Calculated properties

Calculations on Nb2Ru (P-3m1) (at 6 GPa) with PBEsol yield a softest optical mode frequency at q = 0 (negative if unstable) of 172.8 cm-1.

With PBEsol, we obtain for orthorhombic Ag3Sn a volume of 18 Å3/atom. Experiment gives it a volume of 18.49 Å³/atom (diffraction).